DFT results

## SrAu<sub>3</sub>Ni<sub>2</sub> (space group P6/mmm)
r²SCAN+rVV10 results
formation energy: -0.3 eV/atom

## Pb<sub>2</sub>Cd<sub>2</sub>SSe<sub>3</sub> (space group R3m)
hybrid DFT (HSE06) results
formation energy: -0.6 eV/atom

## Ba4SnGe3O12 (space group P1), +2% biaxial strain in the (001) plane
hybrid DFT (HSE06) results
theoretical smallest direct gap: 4.779 eV
mean in-plane stress, positive in tension: 1.762 GPa

## PbHg<sub>3</sub>SSe<sub>3</sub> (space group P3m1)
DFT (LDA) results
remark: doubtful: it includes the strain energy of another functional's geometry
formation energy: -0.2 eV/atom

## Sc<sub>2</sub>GaF<sub>9</sub> (space group P-3m1), [0001] axis strained uniaxially by -2.4%
DFT (r2SCAN) results
energy relative to the unstrained cell: 1.952 meV/atom
uniaxial stress, positive in tension: -1.526 GPa

## BaAuBi (space group P6<sub>3</sub>/mmc)
SCAN results
volume: 32 Å³/atom
observed: volume = 31.84 Å³/atom (diffraction)

## C<sub>7</sub>H<sub>8</sub>Cl<sub>2</sub>O<sub>4</sub> (space group C2), at p = 4 GPa
rVV10 results
remark: doubtful
mean electron effective mass: 4.38 m_e

## Pb4MnSe2Te3 (space group I4mm), +2.4% biaxial strain in the (001) plane, other dimensions held
PBEsol+DMFT results
remark: not the ground state
largest lasting moment of a d shell in the paramagnet: 4.861 μB
largest instantaneous moment of a d shell: 4.876 μB

## Y<sub>3</sub>Pd<sub>2</sub>Cd<sub>4</sub> (space group C2/m)
DFT-PBEsol results
theoretical band gap: 0.0 eV

## CdHg<sub>3</sub>S<sub>3</sub>Se (space group R3m)
DFT (r2SCAN) results
density: 8.536 g/cm³
mean distance to the nearest neighbour: 2.769 Å
lattice constant a: 3.933 Å
lattice constant c: 38.75 Å
mean distance from the Hg site to its 6 nearest neighbours: 2.802 Å

## PbZnSe<sub>2</sub> (space group P4/mmm)
DFT (r2SCAN) results
density of states within about 0.2 eV of the Fermi level: 0.297 states/eV per atom

## Cd<sub>3</sub>Zn<sub>2</sub>STe<sub>4</sub> (space group R3m)
DFT (r2SCAN) results
formation energy: -0.5 eV/atom

## Na<sub>4</sub>AlGaF<sub>10</sub> (space group C2/m), applied [100]–[010] shear of +3.6%
DFT-PBEsol results
theoretical band gap: 5.5 eV

## BaAgSeF (space group P4/nmm)
SevenNet-0 (machine-learned potential) results
shear modulus (Hill average): 16.52 GPa
Young's modulus (Hill average): 44.23 GPa
elastic constant C11: 78.64 GPa
elastic constant C12: 34.16 GPa
elastic constant C13: 37.39 GPa
elastic constant C33: 48.24 GPa

## BiSeO (space group I4/mmm)
hybrid DFT (HSE06) results
theoretical smallest direct gap: 1.320 eV

## K<sub>2</sub>AuCuTe<sub>2</sub> (space group C2/m)
HSE06+BSE results
binding energy of the lowest direct exciton: 0.684 eV
energy of the lowest bright exciton: 1.491 eV
onset of strong absorption (10 per μm): 1.336 eV

## RbCaCO3F (space group P-6m2)
DFT-PBEsol results
remark: doubtful
hole mass (harmonic mean over directions): 1.505 m_e

## Ge<sub>2</sub>HfCl<sub>7</sub>F (space group Cm)
r²SCAN+rVV10 results
hole mass (harmonic mean over directions): 2.616 m_e

## Cu2MnGa (space group Fm-3m)
DFT-PBEsol results
remark: without LO-TO splitting
highest zone-center phonon frequency: 234 cm-1

## TiMo (space group Fd-3m)
hybrid DFT (HSE06) results
bulk modulus: 193 GPa

## Mn3MoO6 (space group R-3)
DFT-PBEsol results
formation energy: -1.5 eV/atom

## LiH4PCO3 (space group P21/c), -1.2% uniaxial strain along [010]
rVV10 results
remark: doubtful
hole mass (harmonic mean over directions): 4.345 m_e

## C<sub>2</sub>N<sub>4</sub>O<sub>4</sub>S<sub>3</sub> (space group C2/c), (001) in-plane biaxial strain of -3%
DFT (LDA) results
mean electron effective mass: 2.98 m_e

## ZrVMo<sub>2</sub>N<sub>4</sub> (space group P-1)
DFT-PBEsol results
volume: 10 Å³/atom

## CoRh (space group P4/nmm)
DFT-PBEsol results
remark: doubtful
density of states within about 0.2 eV of the Fermi level: 1.341 states/eV per atom

## C4H6N2S2Pb (space group Pmmn)
DFT (LDA) results
theoretical smallest direct gap: 2.926 eV

## VFe<sub>2</sub>Ge (space group I4/mmm)
OFR2 results
remark: doubtful: it includes the strain energy of another functional's geometry
formation energy: -0.2 eV/atom

## PbCd<sub>2</sub>Te<sub>3</sub> (space group P3m1)
DFT-PBEsol results
formation energy: -0.3 eV/atom

## TaNbMn2Ni4 (space group P4/mmm), +1% uniaxial strain along [001]
DFT (r2SCAN) results
mean transverse strain: -0.373 %

## Sc<sub>8</sub>Mn<sub>3</sub>SnN<sub>2</sub> (space group Amm2), constrained to the Sc<sub>8</sub>SnGe<sub>3</sub>N<sub>2</sub> lattice
PBEsol+DMFT results
largest lasting moment of a d shell in the paramagnet: 3.509 μB
largest instantaneous moment of a d shell: 3.641 μB

## AlB2-type TaB2 (space group P6/mmm), +2.4% shear strain between [0001] and [11-20]
hybrid DFT (HSE06) results
density of states within about 0.2 eV of the Fermi level: 0.272 states/eV per atom
mean Fermi velocity: 10.54 10⁵ m/s

## In<sub>4</sub>N<sub>2</sub>AsSb (space group P-4m2)
SCAN results
theoretical band gap: 0.0 eV